ordered Ga0.25Al0.75N (space group P-43m, no. 215) by r2SCAN (remark: without LO-TO splitting) => maximum zone-center phonon frequency (no LO-TO splitting) 725 cm-1
AgAlCoSb (space group Pmn21, no. 31) by PET-OMat-S (machine-learned potential) (remark: without LO-TO splitting) => maximum zone-center phonon frequency (no LO-TO splitting) 321 cm-1
NbV (space group Pm-3m) by rVV10 (remark: without LO-TO splitting) => maximum zone-center phonon frequency (no LO-TO splitting) 241 cm-1
hexagonal diamond tin (space group P63/mmc, no. 194) by PBE (remark: without LO-TO splitting) => maximum zone-center phonon frequency (no LO-TO splitting) 179 cm-1 [experiment: Sn (β-Sn, I41/amd): highest zone-centre phonon = 132.5 cm⁻¹ (Γ5 mode, neutron scattering)]
cubic SrTiO3 (space group Pm-3m), -3% uniaxial strain along [111] by LDA (remark: without LO-TO splitting) => maximum zone-center phonon frequency (no LO-TO splitting) 588 cm-1 [experiment: unstrained SrTiO3 (cubic perovskite, Pm-3m): highest zone-centre phonon = 544 cm⁻¹ (single crystal, 300 K, infrared ellipsometry)]
A7 antimony, uniaxial strain ∥ [1-100]: -1.5% by PBE (remark: without LO-TO splitting) => maximum zone-center phonon frequency (no LO-TO splitting) 147 cm-1 [experiment: unstrained Sb (A7 (Sb-I), R-3m): highest zone-centre phonon = 149.8 cm⁻¹ (300 K, Raman spectroscopy)]
AlInO3 (space group R3c, no. 161) by SevenNet-0 (machine-learned potential) (remark: without LO-TO splitting) => maximum zone-center phonon frequency (no LO-TO splitting) 649 cm-1
rhombohedral molybdenum disulphide, uniaxial strain ∥ [11-20]: +2.4% by PET-OMat-S+D3(BJ) (machine-learned potential) (remark: without LO-TO splitting) => maximum zone-center phonon frequency (no LO-TO splitting) 449 cm-1 [experiment: unstrained MoS2 (P63/mmc): highest zone-centre phonon = 470 cm⁻¹ (300 K, infrared reflectivity)]
hexagonal-diamond germanium, +2.4% axial strain along [11-20] at fixed cross-section by GFN1-xTB (tight binding) (remark: without LO-TO splitting) => maximum zone-center phonon frequency (no LO-TO splitting) 222 cm-1 [experiment: unstrained Ge (4-layer polytype, P63/mmc): highest zone-centre phonon = 299 cm⁻¹ (powder, Raman)]
AgIn (space group P-6m2, no. 187) by MACE-MPA-0 (machine-learned potential) (remark: without LO-TO splitting) => maximum zone-center phonon frequency (no LO-TO splitting) 138 cm-1
CdSSeZn (space group P3m1, no. 156) by PET-OMAD-S (machine-learned potential) (remark: without LO-TO splitting) => maximum zone-center phonon frequency (no LO-TO splitting) 317 cm-1
ordered InSe0.25S0.75 (space group P3m1, no. 156) by PBE+D3(BJ) (remark: without LO-TO splitting) => maximum zone-center phonon frequency (no LO-TO splitting) 281 cm-1
AlGa2SbAs2 (space group P3m1) by PET-MAD-S 1.6 (machine-learned potential) (remark: without LO-TO splitting) => maximum zone-center phonon frequency (no LO-TO splitting) 335 cm-1
B1 scandium mononitride, (111) biaxial strain, ε = +3% by PBEsol (remark: without LO-TO splitting) => maximum zone-center phonon frequency (no LO-TO splitting) 263 cm-1 [experiment: ScN (Fm-3m): highest zone-centre phonon = 340.7 cm⁻¹ (film, spectroscopic ellipsometry)]
copper monoselenide (space group P42/mmc, no. 131) by MACE-MPA-0 (machine-learned potential) (remark: without LO-TO splitting) => maximum zone-center phonon frequency (no LO-TO splitting) 218 cm-1 [experiment: CuSe (hexagonal CuSe, P63/mmc): highest zone-centre phonon = 262 cm⁻¹ (powder, micro-Raman spectroscopy)]
Ruddlesden-Popper barium orthostannate (space group I4/mmm, no. 139) by PET-OMat-S (machine-learned potential) (remark: without LO-TO splitting) => maximum zone-center phonon frequency (no LO-TO splitting) 556 cm-1